LAK run on calcite-type manganese carbonate, -3% isotropic strain within the (0001) plane finished: largest local magnetic moment (spin contribution) = 4.556 μ_B; vs expt.: unstrained MnCO3 (calcite, R-3c): ordered moment 5 μB (for Mn)
PET-OMat-S (machine-learned potential) run on AuGaSeTe (P3m1) (remark: doubtful: it includes the strain energy of another functional's geometry) finished: enthalpy of formation = -0.10 eV atom⁻¹
PBEsol run on Pr2MgSnO6 (P4/mmm), at 2.5 GPa finished: N(E) within ~0.2 eV of EF = 1.748 states/eV per atom, spin polarisation near the Fermi level = 100 %, largest local magnetic moment (spin contribution) = 1.919 μ_B
optB88-vdW run on gallium telluride, ultrathin sheet finished: electron effective mass m* = 0.29 m₀
PBE0@PBE run on mercury telluride (P3_221) finished: computed lowest direct band-gap energy E_dir = 1.884 eV; vs expt.: HgTe (zincblende, F-43m): band gap 0.0 eV (298 K, zero-gap, direct)
PBEsol run on WCr3N4 (P-6m2) (remark: doubtful) finished: atomic volume = 8.5 Å^3/atom
PBE run on ordered Hf0.5Ti0.5N (Pmmn) finished: lowest zone-center optical phonon frequency (negative if imaginary) = 146.8 cm^-1
PET-MAD-S 1.6+D3(BJ) (machine-learned potential) run on ordered In0.5Ga0.5S0.5Te0.25Se0.25 (P3m1) finished: energy relative to the ordered P31m structure = 5.449 meV per atom
GW (G0W0 from PBE) run on 2H-copper gallium oxide, +3% isotropic strain within the (0001) plane finished: computed lowest direct band-gap energy E_dir = 2.505 eV; vs expt.: CuGaO2 (Pna21): optical gap 1.47 eV (at an unstated temperature, by diffuse reflectance, on a powder)
LDA run on β-silicon nitride, ε_[0001] = +2%, uniaxial finished: strain-induced change in total energy = 6.182 meV per atom, uniaxial stress σ (positive in tension) = 9.621 GPa
AM05 run on TiNb4Ru5 (P4/mmm) finished: N(E) within ~0.2 eV of EF = 1.039 states/eV per atom
HSE06@PBE run on ordered Ga0.2Al0.8P (Imm2), at 1 GPa finished: computed lowest direct band-gap energy E_dir = 2.320 eV
PBE run on rock-salt lead selenide (Fm-3m) finished: computed lowest direct band-gap energy E_dir = 0.438 eV; vs expt.: smallest direct gap 0.29 eV (rocksalt, 300 K, direct)
rev-vdW-DF2 run on Ge2BiSb3Te8 (Pm), +2% biaxial (001) strain at constant perpendicular cell length finished: mean NN distance = 3.007 Å, shortest Ge–X distance (X in the first shell) = 2.874 Å, maximum first-shell bond length around germanium = 2.907 Å
RPBE run on NbPbPCl, sheet finished: computed band gap Eg = 0.00 eV
GW (G0W0 from PBEsol) run on GeSi11 (Cm) finished: computed lowest direct band-gap energy E_dir = 1.535 eV